Simulation summary

Al4CaGe2Ni in #166 by PBEsol => density of states within about 0.2 eV of the Fermi level 0.365 states/eV per atom
AgAl3Ni2 in #156 by HSE03 => calculated band gap 0.00 eV
Bi6O12Os in #148 by LDA => density of states within about 0.4 eV of the Fermi level 0.314 states/eV per atom
Br2FHKV in #47 by PBEsol => formation energy -1.37 eV/atom
AgAuIn4 in #51 by r2SCAN => volume 23.0 Å³/atom
La3N2Sn in #139 by mBEEF => formation energy -1.25 eV/atom
Al7Ir5 in #156 by PBEsol => formation energy -0.39 eV/atom
La2Zr2S7 in Fd-3m by SG4 => electron effective mass 0.32 m_e
Pb3S4Zn in #123 by r2SCAN => volume 24.7 Å³/atom
AgPt7 in #225 by PET-OMat-S (machine-learned potential) => shear modulus (Hill average) 55.54 GPa, Young's modulus (Hill average) 153.9 GPa, elastic constant C11 268.6 GPa, elastic constant C12 201.5 GPa, elastic constant C44 77.79 GPa, Poisson's ratio (Hill average) 0.385
layered perovskite MoO4Sr2, ε_[001] = +1%, uniaxial by PBEsol => calculated band gap 0.00 eV [measured: unstrained MoO4Sr2 (I4/mmm): band gap = 0 eV (a metal, no gap)]
Fe2Mn3Pd in #156 by r2SCAN (remark: not the ground state) => density of states within about 0.2 eV of the Fermi level 0.835 states/eV per atom, spin polarisation near the Fermi level -62.74 %, shear modulus (Hill average) 39.26 GPa, Young's modulus (Hill average) 104.3 GPa, elastic constant C11 193.1 GPa, elastic constant C12 63.53 GPa
Ni3Pd in #139 by HSE12s => calculated band gap 0.00 eV
BaI4V in #10 by vdW-DF-cx => magnetic moment 0.50 μB/atom
AgInTe2 in I-42d by r2SCAN => lattice constant a 6.516 Å, lattice constant c 12.84 Å, density 5.826 g/cm³, mean distance to the nearest neighbour 2.801 Å [measured: a = 6.44, c = 12.634 Å (experiment), density = 6.12 g/cm³ (chalcopyrite, X-ray)]
Ag2CuTa in #123 by HSE06 => calculated band gap 0.00 eV